Calculated properties

HfSn2PtS8 [P3m1] (+3.6% biaxial strain parallel to (0001)) was studied in GW (G₀W₀@HSE06), where its calculated bandgap equals 1.48 eV.
Within v2-sregTM, Fr3KBr4 [Cmmm] (remark: doubtful) is found to have a harmonic average of the effective mass of holes over crystal directions of 1.537 m₀.
Ba3Si2Ge2 [Immm] was studied in PET-MAD-S 1.6 (machine-learned potential), where its lowest zone-centre optic mode frequency (negative when imaginary) equals -71.16 cm^-1.
Within r²SCAN, V3Al [Pm-3n] is found to have an atomic volume of 13.7 A^3/atom.
PbBe3S3Se [Pmm2] was studied in LDA, where its calculated minimum direct energy gap equals 1.093 eV.
MnFe8Pt3 [Pmmm] was studied in r²SCAN (remark: not the ground state; doubtful: it relaxed to a cell whose proportions differ from the given one's by over 8%), where its compression modulus equals 175 GPa.
Na2SiS3 [Cmc21] (on the lattice of Ag2SiS3) was studied in DD-r²SCANH, where its calculated minimum direct energy gap equals 5.302 eV.
Within mBEEF, Cd4SSe2Te [P-4m2] is found to have a calculated bandgap of 1.09 eV.
Within SevenNet-l3i5 (machine-learned potential), Sn2ZnO2Cl2 [C2/m] (remark: doubtful: it includes the strain energy of another functional's geometry) is found to have a formation energy from the elements of -1.23 eV per atom.
CuNiO2 [C2/m] (parallel (FM) spin order) was studied in HSE, where its total magnetic moment per atom equals 0.25 μB/atom.
In the lab, unstrained GeSe2 (amorphous) shows an optical gap of 2.25 eV. GeSe2 [I-42d] ((001) in-plane biaxial strain of +2.4%, no out-of-plane cell relaxation) was studied in HSE, where its calculated bandgap equals 2.75 eV.
Within TPSSh, Pb3CdSnTe5 [R3m] (+1.6% biaxial strain parallel to (0001)) is found to have a calculated bandgap of 0.95 eV.
Within GGA-PBEsol, FeCuSi [P63/mmc] (remark: not the ground state) is found to have an electronic density of states near the Fermi level (within about 0.2 eV) of 0.622 states/eV per atom, a spin polarisation in the vicinity of the Fermi level of -31.61 %, a Hill-averaged shear modulus GH of 63.50 GPa, an E_VRH of 171.7 GPa, an elastic stiffness c11 of 286.4 GPa and an elastic stiffness c12 of 201.0 GPa.
TiCoPtAl [I-4m2] was studied in EAM (force field) (remark: doubtful: it relaxed to a cell whose proportions differ from the given one's by over 8%), where its Hill-averaged shear modulus GH equals 52.92 GPa, its E_VRH equals 144.3 GPa, its elastic stiffness c11 equals 215.7 GPa, its elastic stiffness c12 equals 154.6 GPa, its elastic stiffness c13 equals 156.7 GPa and its elastic stiffness c33 equals 218.5 GPa.
SnTe [I41md] was studied in GGA-PBEsol, where its electronic density of states near the Fermi level (within about 0.2 eV) equals 0.601 states/eV per atom and its Fermi-surface average of vF equals 4.325 10⁵ m/s.
LaAu2ZnGe [P4/nmm] (on the lattice of LaAu2ZnSn) was studied in GGA-PBEsol (remark: doubtful), where its electronic density of states near the Fermi level (within about 0.2 eV) equals 0.492 states/eV per atom.
Within PBEsol+SOC, KU2Te6 [Immm] is found to have an electronic density of states near the Fermi level (within about 0.2 eV) of 1.433 states/eV per atom, a maximum spin magnetic moment on a single atom of 1.558 μB and a maximum absolute site-resolved orbital moment m_orb of 2.291 μB.
Within HSE, InTaNi2 [P4/mmm] is found to have a lowest zone-centre optic mode frequency (negative when imaginary) of 91.55 cm^-1.
W2MoSe3STe2 [P1] (P1-ordered, unlike-pair fraction 46%) was studied in PET-OMat-S+D3(BJ) (machine-learned potential), where its Hill-averaged shear modulus GH equals 34.41 GPa, its E_VRH equals 85.56 GPa, its frequency of the highest optical mode at Γ in the computed cell equals 384.8 cm^-1, its relative energy taking the Cm atomic ordering with 42% unlike-species pairs as zero equals 5.041 meV/atom and its Poisson's ratio (Voigt–Reuss–Hill average) equals 0.243.
Within rev-vdW-DF2, PtSeTe [P63mc] is found to have a formation energy from the elements of -0.05 eV per atom.
CoFe7 [Fm-3m] was studied in PBEsol+SOC, where its electronic density of states near the Fermi level (within about 0.2 eV) equals 1.278 states/eV per atom, its maximum spin magnetic moment on a single atom equals 2.580 μB and its maximum absolute site-resolved orbital moment m_orb equals 0.115 μB.
As measured, InP (F-43m) has a volume of 25.41 Å³/atom (diffraction). wurtzite InP [P63mc] was studied in SevenNet-l3i5 (machine-learned potential), where its atomic volume equals 26.5 A^3/atom.
SrGd2NiO5 [Immm] was studied in BEEF-vdW, where its maximum spin magnetic moment on a single atom equals 6.760 μB.
Within r²SCAN+SOC, MoOs3 [Pmmn] ((100) in-plane biaxial strain of +1.5%, no out-of-plane cell relaxation) is found to have an electronic density of states near the Fermi level (within about 0.2 eV) of 0.763 states/eV per atom, an energy difference ΔE with respect to the unstrained lattice of 17.14 meV/atom and an average of the two in-plane principal stresses (tension taken as positive) of 12.16 GPa.
ZnY2GeN4 [I-42m] was studied in GGA-PBEsol, where its atomic volume equals 14.5 A^3/atom.
Within LAK, 2H-WSSe [P63mc] is found to have an electronic density of states near the Fermi level (within about 0.2 eV) of 0.319 states/eV per atom.
Ca2OSe [P4/nmm] was studied in MS1, where its atomic volume equals 21.3 A^3/atom.
IrRhZnAl [P4222] was studied in r²SCAN, where its atomic volume equals 13.3 A^3/atom.
Within OFR2, PdCu2Ag [P4/mmm] is found to have a calculated bandgap of 0.00 eV.
Sc3Au2Ga [P4/mmm] was studied in HSE12s, where its calculated bandgap equals 0.00 eV.
HfSe2 [P63/mmc] was studied in rev-vdW-DF2, where its atomic volume equals 24.8 A^3/atom.
Al2Zr2TeSe [P4mm] (-1% biaxial strain parallel to (110)) was studied in revTPSS, where its electronic density of states near the Fermi level (within about 0.2 eV) equals 0.683 states/eV per atom, its energy difference ΔE with respect to the unstrained lattice equals 1.275 meV/atom and its average of the two in-plane principal stresses (tension taken as positive) equals -0.783 GPa.